- monoclinic Ag₂HgGeTe₃Se [Cm]: HSE06 computed least direct gap 0.52 eV
- orthorhombic Cu₄AsTe₅ [Pmmn]: a learned potential, on a structure that the potential relaxed and DFT didn't volume by a learned potential, on a structure that it relaxed and DFT didn't 22.68 Å³ per atom, formation energy by a learned potential, on a structure that it relaxed and DFT didn't 0.073 eV per atom, energy above rivals by a learned potential, on a structure that it relaxed and DFT didn't 155 meV per atom
- tetragonal Cs₅Ac₅Ta₆Nb₄O₃₅ [P4]: HSE06 computed band gap with spin-orbit coupling 3.23 eV
- orthorhombic Ag₄Bi₂O₅ [Pnna]: r2SCAN volume 16.5 Å³ per atom; vs experimental value: volume 16.22 Å³/atom (diffraction)
- orthorhombic BeSc₂S₄ [Pnma]: r2SCAN bulk modulus 82 GPa
- Sc3Ta2S10 [C2/m], (001) surface: r2SCAN+D4 surface energy 0.12 J/m²
- BaSn2Bi [R-3m]: r2SCAN+rVV10 formation energy -0.56 eV per atom
- rhombohedral La₂Th₃Ge₅ [R-3m]: r2SCAN bulk modulus 75 GPa